With r²SCAN, we obtain for KBa₂V₄Si₂N₁₁ [#100] a theoretical density of 4.17 g/cm³, a decomposition energy ΔEd (compound minus competing phases) of 43 meV per atom and an atomization energy per atom of 5.40 eV/atom.

Calculations on the Sr₃LaTiNb₃O₁₂ (101̄1) surface [#166] with r²SCAN yield a surface formation energy of 1.37 J/m2.

With r²SCAN, we obtain for Sc₃Hf₆Ir₆PdPt₂Bi₃Sb₆ [#44] an enthalpy of formation of -1.02 eV/atom.

Calculations on Ba₃SrGa₃Al₃O₁₂Te [#161] with r²SCAN yield an enthalpy of formation of -2.81 eV/atom.

Calculations on Ni₅Al₆O₁₄ [#12] with r²SCAN (remark: without scattering by spins) yield a lattice thermal conductivity along the a axis at room temperature from the Boltzmann transport equation with r2SCAN of 13.50 W/m·K, a b-axis κl at room temperature obtained by solving the BTE with the r²SCAN functional of 20.97 W/m·K, a lattice thermal conductivity κL in the c direction at room temperature from the phonon BTE with the r2SCAN functional of 9.48 W/m·K, an isotopically pure average lattice thermal conductivity at room temperature (r2SCAN, BTE) of 15.00 W/m·K and a lattice thermal conductivity along the most conductive direction at room temperature (BTE, r2SCAN) of 20.97 W/m·K.

Calculations on the Cs₄HgCdSn₂ (110) surface [#12] with r2SCAN+rVV10 yield a surface formation energy of 0.30 J/m2.

With rev-vdW-DF2, we obtain for YSn2 [Cmcm] a magnetic moment of 0.00 μB per atom.

Calculations on CaMgSn2O6 [R3] with HSE yield a computed band gap of 4.47 eV.

Calculations on FeRh₃Be₁₆Al₄ [#156] with r²SCAN yield a theoretical density of 4.58 g/cm³, a decomposition energy ΔEd (compound minus competing phases) of 9 meV per atom, an atomization energy per atom of 4.48 eV/atom and a density of states at the Fermi level of 0.13 per eV per atom.

Calculations on YGa₂ [#191] with r²SCAN yield an enthalpy of formation of -0.77 eV/atom. Experiment gives it a formation enthalpy of -204.3 kJ/mol (powder, high-temperature direct synthesis calorimetry).

With GGA-PBEsol, we obtain for the BaAg₄Cd (221) surface [#65] a vacuum work function of 3.25 eV.

Calculations on Cs3Cu5O4 [C2/m] with GGA-PBEsol yield a magnetic moment of 0.00 μB per atom.

Calculations on MgPdAs [#139] with GGA-PBEsol yield a mean atomic volume of 17.4 Å³/atom.

With r2SCAN+rVV10, we obtain for CoN [F-43m] an enthalpy of formation of 0.07 eV/atom.

With r2SCAN+rVV10 with independent particles and HSE06's gap, where absorption reaches 1 per μm, we obtain for KPrS2 [R-3m] (remark: by direct transitions alone, 0.49 eV above the indirect gap) an optical absorption edge taken at α = 1 μm⁻¹ of 3.61 eV.

With Boltzmann equation in r2SCAN+U, we obtain for MgVO₂ [#166] (temperature: 300, grain: 20) a mean relative phonon linewidth at room temperature (BTE, r2SCAN+U) of 0.57 % and a relative contribution of phonon coherences to the lattice thermal conductivity at room temperature (BTE, r2SCAN+U) of 0.47 %.

With r²SCAN, we obtain for the Mg₂Re₂Te₅ (0001) surface [#148] a surface formation energy of 0.16 J/m2.

With r²SCAN, we obtain for In₃Ir₄Sb₃Te₆ [#146] an enthalpy of formation of -0.33 eV/atom.

Calculations on Nb2In2N [P63/mmc] (spin-orbit: if heavy) with anisotropic Eliashberg theory in r2SCAN yield a Tc (anisotropic Eliashberg, r2SCAN, any SOC correction included) of 11.7 K.

With the Bethe-Salpeter equation for an X-ray absorption spectrum (on r2SCAN's bands), we obtain for NOF [P212121] (element: O) a σ_abs at the first O K-edge XAS peak (BSE) of 4.99 Mb.

With HSE, we obtain for MgMnTeO₆ [#102] (temperature: 300) (remark: without scattering by spins) a lattice thermal conductivity along the most conductive direction at room temperature from the Boltzmann transport equation with HSE06 of 31.52 W/m·K, a mean phonon thermal conductivity κph at room temperature for isotopically pure material (Boltzmann transport, HSE06) of 27.68 W/m·K, a lattice thermal conductivity κa at room temperature (Boltzmann transport, HSE06 hybrid functional) of 24.60 W/m·K, a BTE-calculated LTC along the b axis at room temperature using HSE06 of 24.60 W/m·K and a c-axis lattice thermal conductivity at room temperature from the Boltzmann transport equation with HSE06 of 31.52 W/m·K.

Calculations on Ag₂ZnIn₇ [#139] with r²SCAN yield a G of 10 GPa and an elastic modulus (E) of 27 GPa.

With HSE, we obtain for Rb₃Cu₂MgF₉ [#63] a computed smallest direct gap of 4.45 eV.

With r²SCAN, we obtain for the (211) surface of YbSn3 [Pm-3m] a surface formation energy of 0.61 J/m2.

Calculations on TlNi18Al6TaO30 [R-3] (temperature: 300) with Boltzmann equation in PET-OMat, on a structure that the potential relaxed and DFT didn't yield an average κL at room temperature (MLIP, BTE) of 1.90 W/m·K, a highest principal lattice thermal conductivity at room temperature from the Peierls–Boltzmann equation with a machine-learned force field of 2.09 W/m·K, a phonon thermal conductivity κph in the direction where it is lowest, from the Boltzmann equation with an ML potential at room temperature of 1.81 W/m·K, a lattice thermal conductivity anisotropy ratio κ_max/κ_min at room temperature (BTE, machine-learned potential) of 1.16, a Tr(κL)/3 of the isotope-pure crystal at room temperature from the phonon Boltzmann equation with an ML interatomic potential of 1.91 W/m·K and a mode-averaged relative phonon linewidth ⟨Γ/ω⟩ (MLFF + BTE, 300 K) of 3.70 %.

With r²SCAN, we obtain for Fe3Co4Ga [R-3m] a magnetic moment of 1.88 μB per atom.

With r2SCAN+rVV10, we obtain for RbKZn₃Te₄ [#46] a G of 11 GPa and an elastic modulus (E) of 28 GPa.

With HSE, we obtain for MgAgP [F-43m] a computed band gap of 0.74 eV.

With r²SCAN, we obtain for rhodium ditelluride [#164] (wavelength: 1064, thickness: 10) a b* component in CIE L*a*b* color space of 1, a chroma C* of 1, a solar absorption efficiency of a flat surface of 40 %, a luminous transmittance in daylight (10 nm film) of 21 %, a spectral bandwidth of optical hyperbolicity of 0.00 eV and a reflectance difference between polarizations at 1064 nm of 20 points.

With r²SCAN, we obtain for La7Pt3 [P63mc] a mean atomic volume of 30.7 Å³/atom.

Calculations on Sr2Y4Bi3O4Te [P4/mmm] with r²SCAN yield a lowest of the three principal plasma energies of 0.01 eV, a ratio of the second-largest to the largest principal plasma energy of 1, a solar absorption efficiency of a flat surface of 50 %, a luminous transmittance in daylight (10 nm film) of 86 %, a plasmonic FOM (−Re ε/Im ε) at 633 nm of 0.00 and a reflectivity at 633 nm of 45 %.

Calculations on Mn2PtO6 [P21212] with r2SCAN+U yield a mean atomic volume of 9.8 Å³/atom.